DFT (PBEsol) run on Pt, (10-10) slab, thickness ~10 Å, Ir replacing the outermost Pt atoms finished: vacuum work function = 5.72 eV
r2SCAN meta-GGA run on VHfO4 (001) (Pmmm), film thickness 10.0 Å finished: surface energy σ = 0.79 J/m²
r2SCAN meta-GGA run on RuAgKCl6 (P312) finished: length of lattice vector a = 6.673 Å, lattice parameter c = 6.628 Å
r2SCAN+rVV10 run on Cu13Pd3 (Amm2) finished: mean density of states in a window of roughly ±0.4 eV centred on EF = 0.290 states/eV per atom
DFT-LDA run on SnCs2Cl6 (10-10) (P-3m1), film thickness 12.5 Å finished: ionisation energy = 6.31 eV
LAK run on C (Fd-3m) finished: atomic volume = 5.7 Å³/atom; vs measured: volume 5.67 Å³/atom (diffraction)
r2SCAN+D4 run on Ba4SrAu2O8 (I4/mmm), neutral Sr-on-Ba antisite, 30-atom cell, from the pure elements finished: defect formation energy = -0.22 eV
PET-OMat-S (machine-learned potential) run on Sn3Au2Pd (R-3c), Ni_Pd, substituted fraction x = 1/4 finished: substitutional energy = 0.76 eV
HSE06 hybrid DFT run on K2Al2O3F2 (C2/m), P substituting for O (4-fold site), 1 in 12 finished: length of lattice vector a = 11.54 Å, unit-cell parameter b = 8.380 Å, lattice parameter c = 6.264 Å, mean dopant–neighbour distance over the 2 closest atoms = 2.300 Å, ΔV_atom/V_atom = 6.502 %
r2SCAN meta-GGA run on Zr5TiIr2 (P-4m2) finished: mean density of states in a window of roughly ±0.4 eV centred on EF = 1.155 states/eV per atom
B3LYP run on NaMnO4 (P21/c), neutral Na vacancy, 24-atom cell finished: calculated gap between the highest occupied and lowest unoccupied levels = 1.655 eV, net magnetic moment of the simulation cell (spin only) = 1 Bohr magnetons, largest single-site spin moment (m_max) = 0.385 Bohr magnetons
HSE06 hybrid DFT run on Hf3VZn8 (Cm), Al substituting for Zn (site 2 of 4), 1 in 24 finished: mean density of states in a window of roughly ±0.4 eV centred on EF = 0.349 states/eV per atom, spin polarization P close to the Fermi level = -2.23 %, net magnetic moment of the simulation cell (spin only) = 4.134 Bohr magnetons, largest single-site spin moment (m_max) = 2.866 Bohr magnetons
r2SCAN meta-GGA run on AlAu (Pnma) finished: mean density of states in a window of roughly ±0.4 eV centred on EF = 0.225 states/eV per atom
vdW-DF3-opt1 run on Sc2Se (100) (Pnma), film thickness 7.2 Å finished: vacuum work function = 3.63 eV
MACE-MPA-0 (machine-learned potential) run on BiSnTi4N2 (P-6m2) finished: isotropic shear modulus μ (Hill approximation) = 71.19 GPa, polycrystalline Young's modulus (Hill) = 179.6 GPa, single-crystal elastic constant C11 = 228.6 GPa, single-crystal elastic constant C12 = 80.51 GPa, single-crystal elastic constant C13 = 70.94 GPa, single-crystal elastic constant C33 = 226.8 GPa
DFT-LDA run on GaHgTeI (P3m1) finished: isotropic shear modulus μ (Hill approximation) = 16.58 GPa, polycrystalline Young's modulus (Hill) = 43.04 GPa, single-crystal elastic constant C11 = 66.73 GPa, single-crystal elastic constant C12 = 20.36 GPa, single-crystal elastic constant C13 = 25.07 GPa, single-crystal elastic constant C33 = 47.35 GPa